With DFT-PBE, we obtain for CuCr4VS8 (space group F-43m) (+3% biaxial strain in the (001) plane) (remark: not the ground state) a density of 3.784 g/cm³, a mean distance to the nearest neighbour of 2.347 Å, a shortest distance from Cr to its first shell of neighbours of 2.367 Å, a longest distance from Cr to its first shell of neighbours of 2.486 Å and a strain normal to the (001) plane of -3.112 %.

With DFT-PBEsol, we obtain for SrCd2As2 (space group P-3m1) a density of 6.109 g/cm³, a mean distance to the nearest neighbour of 2.798 Å, a lattice constant a of 4.443 Å, a lattice constant c of 7.350 Å and a mean distance from the Sr site to its 6 nearest neighbours of 3.151 Å. Experiment gives it a = 4.46, c = 7.42 Å.